Computed values

Crystal & Symmetry & System & Functional & Remark & Result & observed \\
\hline
NbO4Sc & Pnc2, orthorhombic & Nb-site Ta, 1 in 8 & SCAN+rVV10 & - & theoretical widest gap near the Fermi level 3.784 eV; theoretical gap between filled and empty levels 3.784 eV & undoped NbO4Sc (monoclinic wolframite-type, P2/c): band gap 4.8 eV (powder, UV-vis diffuse reflectance) \\
AgPtCuAl5 & Cmcm & - & EAM (force field) & - & transverse speed of sound in a polycrystal 2.534 km/s; elastic Debye temperature 338.2 K & - \\
MnScSi & - & slab model of the (100) surface, about 8 Å thick (on the ordered crystal's own axes), with V for the outermost Mn & SOGGA & - & density of states within about 0.2 eV of the Fermi level 0.781 states/eV per atom; spin polarisation near the Fermi level -11.21 %; largest spin moment on one atom 0.708 μB & - \\
HgPSbSn3 & P21/m, monoclinic & - & SevenNet-l3i5 (machine-learned potential) & - & shear modulus (Hill average) 4.41 GPa; Young's modulus (Hill average) 12.46 GPa; Poisson's ratio (Hill average) 0.413; longitudinal speed of sound in a polycrystal 2.100 km/s; transverse speed of sound in a polycrystal 0.807 km/s; elastic Debye temperature 88.70 K & - \\
PtS5SeSn2 & - & neutral vacant S site (site 3 of 5) in a sheet, 27-atom cell & GGA-PBEsol & - & theoretical widest gap near the Fermi level 0.694 eV; theoretical gap between filled and empty levels 0.694 eV & - \\
Ni2HfGe2 & P4/nmm & (100) surface, 3.8 Å film & r²SCAN+rVV10 & - & work function 4.5 eV & - \\
Al3Mg3RhSi2(10-10) slab & P-62m, hexagonal & 17.4 Å film & r²SCAN & - & surface energy 1.0 J/m² & - \\
PdRu3Ti8 & P4/mmm, tetragonal & neutral vacant Ru site (site 2 of 2), 48-atom cell, from the pure elements & GGA-PBEsol & - & defect formation energy 2.8 eV & - \\
CuZnTe2 & P3m1 & (11-20) surface, 4.1 Å film & r²SCAN+rVV10 & - & work function 5.5 eV & - \\
FeGe2 & I4/mcm, tetragonal & Ge-site In, 1 in 16 & r²SCAN & doubtful & net spin moment of the cell 14.32 μB & - \\
Ti4FeNi & Cmmm & - & r²SCAN+rVV10 & - & energy of formation -0.2 eV per atom & - \\
CHf2 & P-3m1, trigonal & - & mBEEF & - & density of states within about 0.4 eV of the Fermi level 0.653 states/eV per atom & - \\
ordered Zr0.25Ti1.75O & P3m1, trigonal & - & r²SCAN & - & density of states within about 0.4 eV of the Fermi level 0.369 states/eV per atom; energy of mixing from Ti2O and Zr2O in the P-3m1 structure 32.08 meV/atom & - \\
B6Hf2Sc & P-31m, trigonal & neutral antisite Sc on the Hf sublattice, 27-atom cell, from the pure elements & DFT-LDA & doubtful: it includes the strain energy of another functional's geometry & defect formation energy 0.6 eV & - \\
Au4FeMnZn2 & P4/mmm, tetragonal & - & GGA-PBEsol & - & density of states within about 0.4 eV of the Fermi level 0.561 states/eV per atom; spin polarisation near the Fermi level -48.51 %; largest spin moment on one atom 3.720 μB; orbital moment of the most magnetic element -0.015 μB; energy of mixing from MnAu2Zn and FeAu2Zn in the Fm-3m structure -5.043 meV/atom & - \\
PoTi & P63/mmc, hexagonal & - & GGA-PBEsol & - & lattice constant a 3.725 Å; lattice constant c 7.509 Å & a = 3.992, c = 6.569 Å (NiAs type, 298 K) \\
TiAuZn2 & F-43m & (110) surface, 6.6 Å film & r²SCAN & - & mean distance to the nearest neighbour 2.628 Å; distance between the film's outermost nuclei 5.222 Å; shortest distance between two atoms 2.599 Å & - \\
cubic CsF3V & - & neutral F interstitial, 30-atom cell & r²SCAN+rVV10 & - & theoretical widest gap near the Fermi level 2.105 eV; theoretical gap between filled and empty levels 0.000 eV & - \\
AsPd2Te(0 1 0) slab & P21/c, monoclinic & 6.4 Å film & r²SCAN & - & surface energy 0.6 J/m² & - \\
MnFe3B4 & Pmm2 & Ru substituting for Fe (site 3 of 3), 1 in 12 & PET-OMat-S (machine-learned potential) & - & substitution energy 0.7 eV & - \\
H3Na2Rb(1 0 0) slab & Immm, orthorhombic & 7.6 Å film & GGA-PBEsol & - & electron affinity 1.1 eV & - \\
AuGaTe2 & P1 & neutral Au-on-Ga antisite (next to 1 Au and 4 Te), 32-atom cell, from the pure elements & N12 & doubtful: it includes the strain energy of another functional's geometry & defect formation energy 1.3 eV & - \\
AlCsF4 & P-62m, hexagonal & Al-site Hg, 1 in 6 & WC & - & net spin moment of the cell 1 μB; largest spin moment on one atom 0.293 μB & - \\
La3InSn3 & C2/m & (100) surface, 11.4 Å film & r²SCAN & - & work function 3.1 eV & - \\